{"compound": "gray arsenic", "system": "+2.4% biaxial strain in the (0001) plane, other dimensions held", "method": "r2SCAN+D3(BJ)", "theoretical band gap [eV]": 0.00, "expt.": "unstrained As (amorphous): band gap 1.18 eV (300 K)"}
{"compound": "hexagonal close-packed elemental ruthenium", "system": "+1.5% uniaxial strain along [11-20], other dimensions held", "method": "DFT-HSE06", "theoretical band gap [eV]": 0.00, "expt.": "unstrained Ru (P63/mmc): band gap 0 eV (a metal, no gap)"}
{"compound": "HfZr3Ti3Mg", "space_group": "P3m1", "method": "DFT-PBEsol", "theoretical band gap [eV]": 0.00}
{"compound": "CsNa2P", "space_group": "Fm-3m", "method": "GW (G0W0 from PBE)", "theoretical band gap [eV]": 1.74}
{"compound": "Ca2MgO3", "space_group": "P-3m1", "method": "DD-PBE0", "theoretical band gap [eV]": 6.66}
{"compound": "Mg4Pt2PdAg", "space_group": "R-3m", "method": "DFT-PBEsol", "theoretical band gap [eV]": 0.00}
{"compound": "C10H10Cl2CdN6O2", "space_group": "P-1", "system": "at 1 GPa", "method": "HSE06+D3(BJ)", "theoretical band gap [eV]": 3.74}
{"compound": "Ta5W2", "space_group": "C2/m", "method": "SG4", "theoretical band gap [eV]": 0.00}
{"compound": "FeSbTe", "space_group": "P2_1/c", "method": "PBEsol+DMFT", "theoretical band gap [eV]": 0.32}
{"compound": "thortveitite-type indium digermanate", "system": "-1.2% biaxial strain in the (100) plane", "method": "DFT-HSE06", "theoretical band gap [eV]": 3.97, "expt.": "unstrained In2Ge2O7 (C2/m): band gap 4.43 eV"}
{"compound": "C14H14N4Se6", "space_group": "P-1", "method": "HSE06+D3(BJ)", "theoretical band gap [eV]": 0.00}
{"compound": "C34H20F4O2", "space_group": "P-1", "method": "r2SCAN+D3(BJ)", "theoretical band gap [eV]": 1.18}
{"compound": "zinc telluride (ZnTe)", "space_group": "P6_422", "system": "-3.6% biaxial strain in the (11-20) plane", "method": "rSCAN", "theoretical band gap [eV]": 0.81, "expt.": "unstrained ZnTe (F-43m): band gap 2.26 eV"}
{"compound": "Mg2PdGaO6", "space_group": "R3", "method": "DFT-r2SCAN", "theoretical band gap [eV]": 0.00}
{"compound": "LaPb2BiO6", "space_group": "R-3", "method": "DFT (LDA)", "theoretical band gap [eV]": 1.53}
{"compound": "C10H12N2", "space_group": "P-1", "method": "r2SCAN+D3(BJ)", "theoretical band gap [eV]": 3.11}